FeAlSn (space group #107), +1.5% biaxial strain in the (001) plane; LAK (remark: doubtful: the cells may be in different spin or electronic states, so their differences needn't come from the stated change); ΔE vs. the undeformed cell -6.905 meV atom⁻¹
TiTa2Mo (space group #123); PBEsol; formation energy from the elements -0.06 eV/atom
SiSe2 (space group #164); SCAN0; calculated direct band gap 2.685 eV
Ni3Se (space group Cmcm); PBEsol+DMFT; max. long-lived d moment (PM state) 0.203 μ_B; maximum equal-time d-shell moment 0.997 μ_B; ratio of the quasiparticle effective mass to the band mass 1.841
Pt5Cu (space group #123); HSE06; average volume per atom 14.6 Å³ per atom
SrMoS4 (space group I41/amd), +4.5% biaxial strain in the (001) plane; vdW-DF-cx; electron effective mass 0.62 m0
UPtGe (space group #189); r2SCAN; total magnetic moment per atom 0.98 μ_B/atom
Li4PtO4 (space group #87); BEEF-vdW (remark: doubtful: it relaxed to a cell whose proportions differ from the given one's by over 8%); average volume per atom 10.7 Å³ per atom
K2Au2SeS5 (space group C2); LDA (remark: doubtful: it includes the strain energy of another functional's geometry); formation energy from the elements -0.44 eV/atom
Xe (space group Fm-3m); LDA; average volume per atom 49.3 Å³ per atom
YbAg2P2 (space group #164), on the lattice of YbZn2P2; r2SCAN; second-order elastic constant C33 141.7 GPa; second-order elastic constant C44 50.20 GPa; VRH Poisson's ratio 0.331; vL (polycrystal) 4.441 km s⁻¹; shear sound speed (polycrystalline) 2.231 km s⁻¹; θD^el 282.0 K
Se2Br (space group C2/m), on the lattice of Se2Cl; r2SCAN+D3(BJ); arithmetic mean of the Voigt and Reuss shear moduli 15.31 GPa; Hill Young's modulus EH 40.56 GPa; VRH Poisson's ratio 0.324
MgGa2O4 (space group #160); SevenNet-0 (machine-learned potential); average volume per atom 10.7 Å³ per atom
Y4Au3Sb (space group #139), on the lattice of Ca4Au3Sb; r2SCAN; calculated E_gap 0.00 eV
Mn3N (space group P6322); HSE06; total magnetic moment per atom 2.50 μ_B/atom
Ag2ZnSiTe4 (space group #82); vdW-DF-C09; calculated E_gap 0.59 eV
KAuCdS2 (space group P2/c), -0.5% uniaxial strain along [100]; r2SCAN; electron effective mass 0.42 m0
C6Cl2N4S2 (space group P21/c), at 6 GPa; r2SCAN+D3(BJ); average volume per atom 12.5 Å³ per atom; vs observed: C6Cl2N4S2 (P21/c) at ambient pressure: volume = 15.53 Å³/atom (293 K, diffraction)
MgHg2Zn3Te6 (space group #25), at 1 GPa; HSE06; electron effective mass 0.10 m0
CrN (space group #187); r2SCAN; formation energy from the elements -0.47 eV/atom; vs observed: CrN (Fm-3m): formation enthalpy = -29.8 kcal/mol (298 K)
C7H3F2N (space group #11), at 3 GPa; rVV10 (remark: doubtful); electron effective mass 1.99 m0
rock salt InTe; PBEsol; unit-cell parameter a 6.140 angstrom; crystallographic density Dx 6.955 g cm⁻³; nearest-neighbor distance averaged over all atoms 3.070 angstrom; vs observed: a = 6.177 Å (298 K); InTe (I4/mcm): density = 6.29 g/cm³ (298 K)
Ag2Cr3TaS8 (space group R-3m), spins up-up-down; r2SCAN; maximum atom-resolved spin moment 2.806 μ_B; ΔE relative to the FM-initialised state 47.09 meV per Cr atom
Hf2Ag (space group #65); LDA; density of states within about 0.2 eV of the Fermi energy 1.247 states/eV per atom
C4H5F3O3 (space group #2), at 6 GPa; r2SCAN+D3(BJ)-ATM+SOC; harmonic mean of the directional hole effective masses 2.204 m0
Mn3Fe2Co (space group #6); PET-OMat-S (machine-learned potential); formation energy from the elements 0.07 eV/atom
GdO2 (space group #12); r2SCAN; arithmetic mean of the Voigt and Reuss shear moduli 58.47 GPa; Hill Young's modulus EH 155.3 GPa; maximum atom-resolved spin moment 6.916 μ_B; VRH Poisson's ratio 0.328; vL (polycrystal) 5.415 km s⁻¹; shear sound speed (polycrystalline) 2.740 km s⁻¹
La4LuZr3Bi2Sb2 (space group C2); r2SCAN; average nearest-neighbor distance at the 8-coordinate Lu site 3.169 angstrom
La2Pt4InSn3 (space group P-4m2); MS2; reflectivity R(λ = 589 nm) 47.58 %; real part of the complex refractive index at 589 nm 2.559; k (589 nm) 2.619; real part of the complex refractive index at 193 nm 1.510; k (193 nm) 1.972
Ti4SnSiN2 (space group #187); r2SCAN; average volume per atom 13.3 Å³ per atom
CaB2O4 (space group #87); HSE06; calculated direct band gap 7.388 eV; harmonic mean of the directional hole effective masses 1.763 m0
Ag2Se (space group #224); TM; harmonic mean of the directional hole effective masses 0.720 m0; vs observed: Ag2Se (P212121): hole mass = 0.54 m_e